Simulation summary

We ran PET-OMat-S (machine-learned potential) on Ti3VSi8 (Cm) (remark: without LO-TO splitting) and found that its highest optical phonon frequency at Γ is 452 cm-1. We ran PET-MAD-S 1.6 (machine-learned potential) on Co₂O₄PbPt (P2/m) (remark: without LO-TO splitting) and found that its highest optical phonon frequency at Γ is 632 cm-1. When AgAlCs₂H₆ (Fm3̄m) is calculated with SevenNet-l3i5 (machine-learned potential) (remark: without LO-TO splitting), the highest optical phonon frequency at Γ is 1357 cm-1. When Ag₂AlGaSe₄ (I4̄) is calculated with PET-OMAD-S+D3(BJ) (machine-learned potential) (remark: without LO-TO splitting), the highest optical phonon frequency at Γ is 355 cm-1. When Pt2Ni2GeSi3 (Pm) is calculated with PET-OMat-S (machine-learned potential) (remark: without LO-TO splitting), the highest optical phonon frequency at Γ is 382 cm-1. When CMo₂N₃Ta₂ (C2/m) is calculated with MACE-MPA-0 (machine-learned potential) (remark: doubtful: it relaxed to a cell whose proportions differ from the given one's by over 8%; without LO-TO splitting), the highest optical phonon frequency at Γ is 567 cm-1. When BrClCs₂ (R3̄m) is calculated with PBEsol+D3(BJ) (remark: without LO-TO splitting), the highest optical phonon frequency at Γ is 124 cm-1. As measured, SSeW (P3m1) has a highest zone-centre phonon of 422 cm⁻¹ (film, 1 layer, 10 K, Raman). When SSeW (P3̄m1) ([11̄00] axis strained uniaxially by +2.4%) is calculated with GFN1-xTB (tight binding) (remark: without LO-TO splitting), the highest optical phonon frequency at Γ is 421 cm-1. When fluorite-type ScH2 (Fm-3m) (+1% biaxial strain in the (001) plane) is calculated with PET-OMAD-S (machine-learned potential) (remark: without LO-TO splitting), the highest optical phonon frequency at Γ is 1178 cm-1. We ran PET-OMat-S (machine-learned potential) on Mn₃TeO₆ (manganese orthotellurate) (R3) (remark: without LO-TO splitting) and found that its highest optical phonon frequency at Γ is 631 cm-1. When AsCa₃Sb (Pm3̄m) ([110] axis strained uniaxially by +2.4%) is calculated with vdW-DF-C09 (remark: without LO-TO splitting), the highest optical phonon frequency at Γ is 320 cm-1. We ran PBEsol on Be₃O₄Zn (I4̄2m) ((001) biaxial strain, ε = +0.5%) (remark: without LO-TO splitting) and found that its highest optical phonon frequency at Γ is 780 cm-1. We ran PBEsol on YHg (Pm-3m) (+1% biaxial strain in the (001) plane) (remark: without LO-TO splitting) and found that its highest optical phonon frequency at Γ is 99 cm-1. When PdS₄Zr (P2/m) is calculated with r2SCAN+rVV10 (remark: without LO-TO splitting), the highest optical phonon frequency at Γ is 338 cm-1. When Ba₂O₆PbSn (P4/mmm) is calculated with MACE-MPA-0 (machine-learned potential) (remark: without LO-TO splitting), the highest optical phonon frequency at Γ is 608 cm-1. We ran PBEsol on c-hafnium(IV) nitride (remark: without LO-TO splitting) and found that its highest optical phonon frequency at Γ is 686 cm-1.